Computed values

Formula; Functional; Maximum local magnetic moment [Bohr magnetons]; Magnetic polarization J [T]; E(lowest non-FM order) − E(FM) [meV per magnetic atom]; expt.
crednerite CuMnO2; r2SCAN+U+rVV10; 3.34; 0.00; -32; ordered moment 3.03 μB (for Mn, 4 K, neutron powder diffraction)